DFT results

NdAu₃In₃ [Pmmn, orthorhombic]
functional: r2SCAN
ρ_calc: 11.30 g/cm^3
energy above the lowest-energy combination of other phases: 16 meV/atom
total density of states (TDOS) at EF: 0.37 per eV per atom

Sr₂CuO₃ [Immm, orthorhombic]
functional: r²SCAN+U
remark: not an altermagnet
spin polarisation of the current along its most favourable direction: 0.00 %
maximum altermagnetic spin splitting: 0.00 eV
average altermagnetic spin splitting: 0.000 eV

hexagonal MnNiGa [P63/mmc]
functional: r2SCAN
bulk modulus B: 139 GPa
observed: bulk modulus = 93.7 GPa (hexagonal, low-pressure, 300 K, synchrotron powder XRD in diamond anvil cell)

Sc₂MoO₄(TeO₃)₂ [P2₁/c, monoclinic]
functional: r2SCAN
magnetic moment: 0.0 μ_B/atom

C6H4BO2Br [C2/c]
functional: r2SCAN
heat of formation: -0.4 eV per atom

Bi₈Se₃ [R-3m, rhombohedral]
functional: r²SCAN+rVV10
ρ_calc: 8.87 g/cm^3
energy above the lowest-energy combination of other phases: 7 meV/atom
atomisation energy per atom: 2.76 eV per atom
total density of states (TDOS) at EF: 0.06 per eV per atom

NbFeB [P-62m, hexagonal]
functional: r²SCAN+rVV10
volume: 11 A^3/atom
observed: volume = 11.22 Å³/atom (diffraction)

ScHBr2 [P63/mmc]
functional: HSE06
theoretical Eg: 3.6 eV

Ca2NCl [R-3m]
functional: r²SCAN+rVV10
bulk modulus B: 68 GPa

Bi₃Ir₃O₁₁ [Pn-3, cubic], (110) facet
functional: r2SCAN
surface energy γ: 1.2 J m-2

ScAl₂F₉ [P-3m1, trigonal], (10-10) facet
functional: r2SCAN
surface energy γ: 0.8 J m-2

AgIn₂Te₃I [Cm, monoclinic]
functional: r²SCAN+rVV10
volume: 36 A^3/atom

TiNbAs [Pnma, orthorhombic]
functional: PBEsol+DMFT at 600 K with a fixed double counting, paramagnetic
DMFT-calculated electronic gap of the paramagnet: 0.0 eV
mass enhancement m*/m from DFT+DMFT: 1.16
Sommerfeld parameter γ per f.u. in dynamical mean-field theory (DMFT): 5.1 mJ/(mol K²)
equal-time local moment from DMFT: 1.71 μB
long-time μ_loc (DMFT): 0.11 μB

CdZn₄Se₄S [Imm2, orthorhombic], (010) facet
functional: r2SCAN
surface energy γ: 0.4 J m-2

Co2P3O10 [P-1]
functional: r²SCAN+U+rVV10
theoretical minimum direct band gap: 0.66 eV

SrGa2O4 [C2]
functional: DD-RSH-CAM with spin-orbit coupling
theoretical Eg: 6.6 eV
observed: SrGa2O4 (phase not stated): optical gap = 4.7 eV (optical absorption)

A15 V₃Pd, double counting: fixed, kelvin: 600
functional: r²SCAN+DMFT at 600 K with a fixed double counting, paramagnetic
DMFT-calculated electronic gap of the paramagnet: 0.0 eV
mass enhancement m*/m from DFT+DMFT: 1.33
Sommerfeld parameter γ per f.u. in dynamical mean-field theory (DMFT): 22.8 mJ/(mol K²)
largest PM-state long-lived site magnetic moment along one axis calculated with DMFT: 0.32 μB
largest unscreened (instantaneous) local moment along one axis within DMFT: 1.91 μB
observed: V3Pd (A15, Pm-3n): band gap = 0 eV (a metal, no gap)

CdAl₂O(BO₃)₂ [R32, rhombohedral]
functional: diffusion Monte Carlo on cohesion (with LDA's fixed nodes)
atomisation energy per atom calculated with diffusion QMC: 6.04 eV per atom

TiCu3 [Fm-3m], no spin
functional: r2SCAN
volume: 13 A^3/atom

K₂SiN₂ [Ibam, orthorhombic]
functional: r2SCAN
heat of formation: -0.7 eV per atom

CuAl2-type Ta₂Ni, (211) facet, without spin polarization
functional: r2SCAN
surface energy γ: 2.8 J m-2

Al₄C₂SeS [R3m, rhombohedral]
functional: r2SCAN
shear modulus: 26 GPa
Young's modulus: 65 GPa

MgZn3O4 [Cm]
functional: HSE06
theoretical Eg: 3.1 eV
observed: Mg0.25Zn0.75O (alloy, wurtzite, P63mc): band gap = 3.8 eV (film, 300 K, optical absorption)

Hf₃TiC₄ [Cmmm, orthorhombic], double counting: fixed, bands: r2scan, kelvin: 600
functional: r²SCAN+DMFT at 600 K with a fixed double counting, paramagnetic
DMFT-calculated electronic gap of the paramagnet: 0.0 eV
mass enhancement m*/m from DFT+DMFT: 1.01
Sommerfeld parameter γ per f.u. in dynamical mean-field theory (DMFT): 2.4 mJ/(mol K²)
long-time μ_loc (DMFT): 0.00 μB
equal-time local moment from DMFT: 1.454 μB